crystal; symmetry; case; functional; remark; result; lab value
Ru; Fm-3m; -; DFT (PBEsol); -; "Poisson's ratio (Hill average) 0.245; longitudinal speed of sound in a polycrystal 7.007 km/s; transverse speed of sound in a polycrystal 4.071 km/s; elastic Debye temperature 566.6 K"; "Ru (P63/mmc): longitudinal speed of sound 6530 m/s; Ru (hcp, P63/mmc): Poisson's ratio 0.25 (298 K, annealed), transverse speed of sound 3740 m/s, or 3.74 km/s; Ru (hexagonal, P63/mmc): Debye temperature 600 K"
Pb2SSe; C2/m; -; MACE-MPA-0 (machine-learned potential); -; formation energy -0.6 eV per atom; -
alpha-gallium oxide; R-3c; +2% uniaxial strain along [0001], other dimensions held; DFT (PBEsol); -; "hole mass (harmonic mean over directions) 1.323 m_e; energy relative to the unstrained cell 3.837 meV/atom; uniaxial stress, positive in tension 6.694 GPa"; -
tetragonal As2BaCo2; I4/mmm; +4.5% biaxial strain in the (001) plane; DFT (PBEsol); -; computed band gap 0.0 eV; unstrained As2BaCo2 (I4/mmm): band gap 0 eV (a metal, no gap)
orthorhombic AgCe2CoIn; Pmc21; -2% biaxial strain in the (100) plane; DFT (PBE); -; "lattice constant a 3.848 Å; lattice constant b 7.563 Å; lattice constant c 7.716 Å; density 8.311 g/cm³; mean distance to the nearest neighbour 2.721 Å; shortest distance from Co to its first shell of neighbours 2.614 Å"; -
MnO2; Pa-3; no spin; DFT (PBE); doubtful; density of states within about 0.4 eV of the Fermi level 1.132 states/eV per atom; -
orthorhombic Hf2KO6Y; Amm2; -; DFT (PBEsol); -; hole mass (harmonic mean over directions) 1.567 m_e; -
orthorhombic FeMnNi2P2; Pmn21; -; PET-OMat-S (machine-learned potential); without LO-TO splitting; highest zone-center phonon 420 cm⁻¹; -